Simulation summary

We ran HSE06 on Li₃BiO₃ (P-3) and found that its volume is 15.9 Å³/atom. As measured, Li3BiO3 (P-1) has a volume of 12.51 Å³/atom (diffraction).
When calciborite (CaB₂O₄) is calculated with r²SCAN, the net magnetic moment is 0.00 μB/atom.
We ran r²SCAN+U on MnFeF6 (P21/c) and found that its volume is 12.5 Å³/atom.
When Rh12Te5 (I4/m) is calculated with r²SCAN, the net magnetic moment is 0.00 μB/atom.
When Cs₃CoO₄ (I-42m) is calculated with r²SCAN+U, the largest atomic moment is 2.37 μB, the magnetisation is 0.00 T and the lead of parallel spins over the best other order is -4 meV per magnetic atom.
When CuAlSi2As4 (I-4) is calculated with HSEsol, the volume is 20.7 Å³/atom.
We ran r²SCAN on Yb₂Al₃Sn₃ (Immm) and found that its volume is 21.9 Å³/atom.
When K₂ZnMn₂O₇ (P-42₁m) (j: 0.38, double counting: following, kelvin: 600) is calculated with PBEsol+DMFT at 600 K with J = 0.38 eV, paramagnetic, the paramagnet's gap by DMFT is 0.4 eV, the paramagnet's largest lasting local moment along one axis by DMFT is 1.5 μB and the largest instantaneous local moment along one axis by DMFT is 2.09 μB.
We ran r²SCAN+rVV10 on TiAsSe (Immm) and found that its bulk modulus is 107 GPa.
When Be3H4ClF (P1) is calculated with r²SCAN, the density is 1.35 g/cm³, the energy above competing phases is 32 meV/atom and the cohesive energy is 3.43 eV/atom.
When Rb₄CdBr₆ (R-3c) is calculated with r²SCAN+rVV10, the net magnetic moment is 0.00 μB/atom.
When cubic EuNbO₃ is calculated with PBE, the largest atomic moment is 6.79 μB, the magnetisation is 1.20 T, the size of the spin polarisation at Fermi level is 16 % and the lead of parallel spins over the best other order is 2 meV per magnetic atom.
We ran r²SCAN on HfReP (P-62m) and found that its volume is 15.2 Å³/atom.
We ran r²SCAN+rVV10 on C₂I (P2/c) and found that its formation energy is 0.04 eV/atom.
When BaHg(CO₃)₂ (P2₁/c) is calculated with r²SCAN, the energy above competing phases is 1 meV/atom.
We ran r²SCAN on Ba₂FeTiO₆ (R3m) and found that its density is 5.94 g/cm³, its energy above competing phases is -1 meV/atom and its cohesive energy is 5.88 eV/atom.